DFT results

HISS run on TaSn₂Se₄Te₂ in C2/m finished: calculated VBM–CBM gap = 0.00 eV
PET-OMAD-S+D3(BJ) (machine-learned potential) run on AlGaInAs₃ in C222₁ finished: lowest optical-branch frequency at the BZ center (negative for an imaginary mode) = 45.89 cm^-1, average κL at 300 K = 11.45 W/(m K), average κL at 300 K (isotopically pure) = 11.48 W/(m K)
PET-OMAD-S (machine-learned potential) run on PtV₃Hf₂ in R3̄m, -1.5% [0001] uniaxial strain finished: mean atomic volume = 15.8 Å^3/atom
GGA-PBEsol run on AgPtIn₂ in P4/mmm finished: (ρλ)_c = 11.46 10⁻¹⁶ Ω m²
mBJ run on Mg₆SO₃Se₂ in P1 finished: mh* (harmonic average over directions) = 1.191 m0
DFT-LDA run on Ba2AuAs in R3m finished: ΔEf = -0.83 eV atom⁻¹
HSE06 hybrid DFT run on ScYC in P2/m, +2.4% uniaxial deformation along [010], cell otherwise fixed finished: N(E) within ~0.2 eV of EF = 0.441 states/eV per atom, strain energy Es = 6.392 meV/atom, stress along the uniaxial loading direction (positive for tension) = 4.238 GPa
DFT-LDA run on Ag₄Au₃ in Immm, +1.2% [010] uniaxial strain finished: N(E) within ~0.2 eV of EF = 0.244 states/eV per atom
r2SCAN meta-GGA run on CdCaO₂ in R3̄m finished: Debye temperature from elastic constants = 454.2 K
MACE-MPA-0 (machine-learned potential) run on FeTi₂Hf in Immm finished: arithmetic mean of the Voigt and Reuss shear moduli = 55.47 GPa, VRH Young's modulus = 146.8 GPa, Poisson's ratio (Hill) = 0.324, polycrystalline longitudinal elastic wave velocity vl = 4.992 km s⁻¹, shear sound speed (polycrystalline) = 2.550 km s⁻¹, Debye temperature from elastic constants = 337.1 K
HSE06 hybrid DFT run on CdAg₂SiS₂Se₂ in Fmm2 finished: calculated minimum direct energy gap = 1.719 eV
GGA-PBEsol run on AuAgLa₂Ba₂Se₂Te₄ in Amm2, cell parameters taken from Ba₂Y₂AgAuSe₂Te₄ finished: mean NN distance = 2.818 Å, average distance from the La site to its 10 nearest neighbors = 3.254 Å
PET-MAD-S 1.6 (machine-learned potential) run on WNbC in P-3m1 (remark: without LO-TO splitting) finished: ω_max(Γ) = 621 cm^-1
HSE06 hybrid DFT run on Hg₂Cd₄Se₂TeS₃ in C2, 2 GPa finished: lowest optical-branch frequency at the BZ center (negative for an imaginary mode) = 19.61 cm^-1
PET-OMAD-S (machine-learned potential) run on RbMgBiCl6 in P312 finished: bulk modulus B = 15 GPa
PET-OMAD-S (machine-learned potential) run on Be₂CdS₃ in I4̄m2 (remark: without LO-TO splitting) finished: ω_max(Γ) = 604 cm^-1
PET-OMat-S (machine-learned potential) run on NiTi₂Si₂ in P4/mbm (remark: without LO-TO splitting) finished: ω_max(Γ) = 468 cm^-1
r2SCAN meta-GGA run on C15 Pt₂Na (remark: doubtful) finished: N(E) within ~0.2 eV of EF = 0.378 states/eV per atom
PET-OMat-S (machine-learned potential) run on In₅N₂PAs₂ in R3m finished: mean atomic volume = 23.1 Å^3/atom
HSE06 hybrid DFT run on ZrHfY₄P₆ in Cmmm finished: calculated VBM–CBM gap = 0.00 eV
r²SCAN+SOC run on Ta2Co in I4/mcm, -2% biaxial strain in the (110) plane finished: mean atomic volume = 15.0 Å^3/atom; vs observed: unstrained Ta2Co (I4/mcm): volume = 15.49 Å³/atom (diffraction)
r2SCAN meta-GGA run on Zn₅Au in P6̄2m, 7.5 GPa finished: unit-cell parameter a = 4.693 Å, length of lattice vector c = 4.306 Å, D_calc = 10.59 g/cm³, mean NN distance = 2.654 Å, shortest Au–neighbor distance in the first coordination shell = 2.690 Å, distance from Au to its farthest first-shell neighbor = 2.710 Å
GGA-PBEsol run on PbHgAg₂Se₂Te₂ in Fmm2 finished: ΔEf = -0.07 eV atom⁻¹
GGA-PBEsol run on SnY₂La in P4/mmm finished: ΔEf = -0.37 eV atom⁻¹